Calculated properties

r2SCAN+SOC gives Pt5Ag in P4/mmm (remark: doubtful) a density of states N(E) averaged over approximately EF ± 0.2 eV of 1.257 states/eV per atom.

PBEsol+SOC gives ordered Mg0.75Cd0.25S in P-4m2 (remark: without LO-TO splitting) a highest-frequency Γ mode without LO–TO splitting of 389 cm⁻¹.

r2SCAN gives L10 MnPd in P4/mmm (+2% [001] uniaxial strain) a magnetic moment per atom of 0.0 μ_B/atom.

PBEsol gives Ba3OTe2 in P-3m1 a formation energy from the elements of -1.9 eV per atom.

r2SCAN predicts that ordered Ca2AsCl0.5I0.5 in R-3m has a harmonic mean of the directional hole effective masses of 0.661 m_e.

PET-MAD-S 1.6 (machine-learned potential) predicts that InGa6Sb7 in I-4m2 has a Voigt–Reuss–Hill shear modulus of 26.74 GPa, a VRH Young's modulus of 67.44 GPa, a c11 of 87.49 GPa, a c12 of 17.78 GPa, a c13 of 35.01 GPa and a c33 of 72.26 GPa.

PET-MAD-S 1.6 (machine-learned potential) gives Ba2Zn2Al in Immm a lowest optical phonon frequency at Γ (imaginary shown as negative) of 57.38 cm⁻¹.

r2SCAN+rVV10 predicts that ScSnSbTe4 in R3m (+1% [0001] uniaxial strain) has a mean transverse normal strain of -0.231 %.

mBJ gives Ga2Al2BP5 in R3m a harmonic mean of the directional hole effective masses of 0.359 m_e.

r2SCAN+D3(BJ) gives ordered Rb0.5K0.5MgSb in P4mm a formation energy from the elements of -0.7 eV per atom.

r2SCAN gives Ag2HgSnSSe3 in Cm a bulk modulus B of 48 GPa.

optB88-vdW predicts that SrThBr6 in R-3 (-2% isotropic strain within the (0001) plane) has a calculated Eg (direct) of 3.907 eV.

AM05 predicts that high-pressure clinoenstatite (MgSiO3) in C2/c (-2.25% biaxial strain in the (001) plane, other dimensions held) has an E(ε) − E(0) of 10.01 meV per atom and an average in-plane stress (tensile positive) of -6.914 GPa.

PET-OMat-S (machine-learned potential) gives CuAu5 in Cmmm a lowest optical phonon frequency at Γ (imaginary shown as negative) of 52.03 cm⁻¹.

GFN1-xTB (tight binding) predicts that ordered Si0.5Ge0.5 in Imm2 (-0.8% isotropic strain within the (001) plane) has an E(ε) − E(0) of 1.180 meV per atom and an average in-plane stress (tensile positive) of -0.980 GPa.

PBEsol gives KLaS2 in R-3m (+1.5% [1-100] uniaxial strain) an average volume per atom of 28 Å³ per atom. In the lab, unstrained KLaS2 (R-3m) shows a volume of 28.79 Å³/atom (300 K, diffraction).

TASK gives Cd4SnS4Te in R3m a density of states N(E) averaged over approximately EF ± 0.2 eV of 0.082 states/eV per atom.

SCAN+rVV10 gives Sn3Ge2Si3 in P3m1 an average volume per atom of 25 Å³ per atom.

DD-r2SCANH predicts that cristobalite-type PNO in I2_12_12_1 (+2% isotropic strain within the (010) plane) has a calculated electronic band gap of 8.4 eV.

PBEsol predicts that Ti3MoSi2 in P4/mmm has a density of states N(E) averaged over approximately EF ± 0.2 eV of 0.708 states/eV per atom, an isotropically averaged Drude plasma energy of 2.814 eV, an ab-plane unscreened plasma frequency of 2.609 eV, a Drude plasma frequency for light polarized along c of 3.185 eV, a directionally averaged resistivity–mean free path product of 18.36 10⁻¹⁶ Ω m² and a basal-plane ρλ of 20.45 10⁻¹⁶ Ω m².

MACE-MPA-0 (machine-learned potential) predicts that Hf2Zr4TiVN4 in Imm2 has a frequency of the highest optical mode at Γ in the computed cell of 489.0 cm⁻¹.

PBEsol predicts that Li3SbSe2S2 in Fmm2 has a formation energy from the elements of -0.8 eV per atom.

PBEsol gives Ca2AuCuP2 in P-6m2 (-1% isotropic strain within the (10-10) plane) a lowest optical phonon frequency at Γ (imaginary shown as negative) of 64.92 cm⁻¹.

rVV10 predicts that InGa7Se6S2 in P3m1 (-2% uniaxial strain along [11-20]) has an average volume per atom of 25 Å³ per atom.

r2SCAN+rVV10 predicts that MnCo2AuN in P4/mmm (lattice parameters set to MnCo2CuN values) has a magnetic moment per atom of 1.3 μ_B/atom.

r2SCAN gives Co2In2Ge in P-3m1 (remark: without LO-TO splitting) a highest-frequency Γ mode without LO–TO splitting of 233 cm⁻¹.

r2SCAN+SOC predicts that Y2Sc2Ge2N in I4/mmm has an average volume per atom of 20 Å³ per atom.

SOGGA11 predicts that HfSSe in P3m1 (-2% isotropic strain within the (0001) plane) has a calculated electronic band gap of 0.2 eV.

HSE06 gives TaNiSb in P6_3/mmc a calculated electronic band gap of 0.0 eV.

HSE06 predicts that D022 TaNi3 in I4/mmm (under biaxial strain of +2.4% in the (100) plane, other dimensions fixed) has a calculated electronic band gap of 0.0 eV.

PBEsol gives ScNi2Al in P4/mmm a calculated electronic band gap of 0.0 eV.

LDA predicts that ordered ZrS1.25Te0.75 in P3m1 has a density of states N(E) averaged over approximately EF ± 0.4 eV of 0.355 states/eV per atom.